- Li3N (space group R-3m): r²SCAN atomic volume 8.9 Å3/atom [experimental value: Li3N (P6/mmm): volume = 11.36 Å³/atom (diffraction)]
- Ru₂ScSi₂ (space group Pbcm), NSP calculation: r²SCAN N(EF) 0.654 per eV per atom
- Cr7Ni2Sb8 (space group P1): r²SCAN atomic volume 20.1 Å3/atom
- Cs3Au3As2 (space group Cmce): r2SCAN+rVV10 density 6.95 g/cm3, energy above the convex hull of competing phases 15 meV per atom, cohesive energy Ec 3.06 eV/atom